Simulation summary

r2SCAN+U+rVV10 predicts that MnAgNa2Br6 (P1) has a magnetic moment per atom of 0.4 μB/atom.
r²SCAN predicts that Sn2InAu (Cmcm) has a density of states at the Fermi level of 0.40 per eV per atom.
r²SCAN gives PtSrO3 (P6_3mc) an electron DOS mass m_de of 8.7 m_0, an effective DOS N_c (T = 300 K) of 6.5e+20 cm^-3, an E_CB2 − E_CB1 of 0.00 eV, a hole eff. mass of 2.4 m_0, a density of states effective mass of holes of 5.2 m_0 and a N_v at 300 K of 3e+20 cm^-3.
r²SCAN predicts that Nb3TiLaBa4O15 (P3m1) has an electron effective mass of 2.60 m_0.
r²SCAN gives AlPd5Zr (P4/mmm) an ε_2^inter(0.5 eV) of 2.9, an ε_2^inter(0.75 eV) of 4.0, an ε_2^inter(1 eV) of 7.9, an ε_2^inter(1.25 eV) of 9.3, an ε_2^inter(1.5 eV) of 15 and an ε_2^inter(2 eV) of 34.
r2SCAN+rVV10 predicts that HgBiAs (Cmcm) has an elastic tensor component C44 of 2.9 GPa, an elastic tensor component C55 of 13.2 GPa and an elastic tensor component C66 of 19.8 GPa.
r2SCAN+rVV10 shifted to the HSE06 gap predicts that Sc3Cu2CsTe6 (C2/m) has an index of refraction along b at a wavelength of 589 nm of 3.47, an index of refraction at 589 nm for light polarized 6° from the c-axis of 3.75 and a refractive index at 589 nm nearly normal to the bc plane of 4.23.
r²SCAN gives AuNb2TiN (P4/mmm) an intraband plasma frequency of 2.83 eV, a root-mean-square Fermi velocity of 3.10 ×10⁵ m/s, a ρ_0 × λ of 20.5 ×10⁻¹⁶ Ω m², a lowest Drude plasma frequency of 2.65 eV, a maximum plasma energy ħω_p of 2.92 eV and a ρ × λ (best axis) of 19.7 ×10⁻¹⁶ Ω m².
r²SCAN predicts that MoNi6Pt (Fmmm) has a bulk modulus B_0 of 245 GPa.
r2SCAN+rVV10 gives C9H16ClNO5 (P-1) an average C Bader charge of 0.26 e, an average H Bader charge of 0.36 e, an average O Bader charge of -1.24 e, an average N Bader charge of -1.14 e and an average Cl Bader charge of -0.75 e.
r²SCAN predicts that Ni2Sc2Ge (Immm) has a volume-normalised absorption cross-section of a small spherical particle in water over 400–700 nm of 16 μm²/μm³ and a volume-normalised absorption cross-section of a small spherical particle in water over 700–1350 nm of 6.2 μm²/μm³.
r2SCAN+rVV10 gives C8H14Cu2N6O5 (C2/c) a minimum O–H interatomic distance of 0.97 Å, a minimum N–H interatomic distance of 1.02 Å, a minimum C–H interatomic distance of 1.09 Å, a minimum C–N interatomic distance of 1.19 Å, a minimum C–O interatomic distance of 1.19 Å and a minimum Cu–N interatomic distance of 1.89 Å.
r²SCAN gives Ca5Sn3 (P63/mcm) an ε_2^inter(0.5 eV) of 20, an ε_2^inter(0.75 eV) of 11, an ε_2^inter(1 eV) of 11, an ε_2^inter(1.25 eV) of 13, an ε_2^inter(1.5 eV) of 11 and an ε_2^inter(2 eV) of 16.
r²SCAN gives Nb4TaSe2S2 (C2/m) a V/N of 18 Å³/atom.
r²SCAN predicts that η-Ni6Mo6C has an unscreened Drude plasma frequency ħω_p of 2.29 eV, a plasmonic quality factor −ε_1/ε_2 at 633 nm of 0.37, an opaque-surface solar absorptance α_sol of 31 %, a visible light transmittance of a 10 nm film of 15 % and a mean ε2 over 800–2500 nm (interband only, no Drude term) of 81.
r2SCAN+rVV10 gives CuAg2SbTe4 (I-42m) a number of electrons in occupied 4d states per Ag atom of 9.9, a barycentre of the filled part of the Ag 4d band referenced to the Fermi energy of -4.31 eV, a number of electrons in occupied 3d states per Cu atom of 9.8, a barycentre of the filled part of the Cu 3d band referenced to the Fermi energy of -2.62 eV, a number of electrons in occupied 5s states per Sb atom of 1.7 and a barycentre of the filled part of the Sb 5s band referenced to the Fermi energy of -10.27 eV.
r2SCAN+U+rVV10 predicts that MnSO3·3H2O (P2_12_12_1) has a number of electrons in occupied 2p states per O atom of 5.0 and a barycentre of the filled part of the O 2p band referenced to the valence band edge E_v of -4.67 eV.
r2SCAN shifted to the HSE06 gap predicts that K3SmP2O8 (P2_1/m) has a principal refractive index at 589 nm (21° from a) of 1.65, an index of refraction along b at a wavelength of 589 nm of 1.65 and an index of refraction at 589 nm for light polarized 22° from the c-axis of 1.66.
HSE06 predicts that MoZnSr2O6 (I4/m) has a calculated min. direct gap of 3.79 eV and a calculated E_g (with SOC) of 3.64 eV. Measurements on MoZnSr2O6 (I4/m) find a band gap of 2.7 eV (powder, diffuse reflectance).
r²SCAN gives SnAl3La2 (Pmm2) a number of electrons in occupied 5d states per La atom of 2.2, a barycentre of the filled part of the La 5d band referenced to the Fermi energy of -1.65 eV, a number of electrons in occupied 4f states per La atom of 0.1, a barycentre of the filled part of the La 4f band referenced to the Fermi energy of -1.57 eV, a number of electrons in occupied 3p states per Al atom of 2.2 and a barycentre of the filled part of the Al 3p band referenced to the Fermi energy of -2.30 eV.
r2SCAN+U+rVV10 gives VOBrCl (C2) a number of electrons in occupied 3p states per Cl atom of 5.4 and a barycentre of the filled part of the Cl 3p band referenced to the valence band edge E_v of -2.38 eV.
r2SCAN+rVV10 predicts that K4H3Br (P-3m1) has a V/N of 26 Å³/atom.
r²SCAN gives Ba3CaNp2O9 (C2/m) a calculated min. direct gap of 1.09 eV and a calculated E_g (with SOC) of 0.79 eV.
r²SCAN predicts that V2CuSb3 (P-4m2) has an intraband plasma frequency of 2.76 eV, a root-mean-square Fermi velocity of 5.01 ×10⁵ m/s, a ρ_0 × λ of 34.9 ×10⁻¹⁶ Ω m², a lowest Drude plasma frequency of 1.39 eV, a maximum plasma energy ħω_p of 3.24 eV and a ρ × λ (best axis) of 26.1 ×10⁻¹⁶ Ω m².
r²SCAN predicts that the 119Sn Mössbauer effect in SnScO2F (P4mm) has a Sn isomer shift δ (vs. CaSnO3 or SnO2) of 3.39 mm/s, a tin quadrupole splitting Δ of 1.11 mm/s, a Sn-site V_zz of -13.4 ×10²¹ V/m² and a (V_xx − V_yy)/V_zz at the Sn site of 0.00.
r²SCAN gives the 193Ir Mössbauer effect in Ir2BaAsP (I4mm) a δ_IS (Ir, rel. to Ir metal) of -0.65 mm/s.
r2SCAN+rVV10 gives PtCeSb (F-43m) a Ce local moment of 0.91 Bohr magnetons.
r²SCAN gives ZnPd2Mo (P4/mmm) (remark: metallic, and in good metals electrons carry most of the heat) a B/G of 2.10, a compressional wave velocity of 5.47 km s⁻¹, a transverse elastic wave velocity v_t of 2.95 km s⁻¹, an average acoustic velocity of 3.30 km s⁻¹, a T_Debye of 403 K and a minimum lattice contribution to the thermal conductivity of 1.1 W m-1 K-1.
HSE06 predicts that Sr2RhF8 (C2/m) has a calculated min. direct gap of 2.32 eV.
r²SCAN gives AlZn3Ag2 (C2/c) a hyperbolic window width of 0.00 eV and a mean ε2 over 800–2500 nm (interband only, no Drude term) of 58.
HSE06 gives NpInLiCl6 (P-31c) a calculated band-gap energy of 2.0 eV.
r²SCAN gives RhRu5V2 (I4/mmm) an ε_2^inter(3 eV) of 26 and an ε_2^inter(5 eV) of 7.7.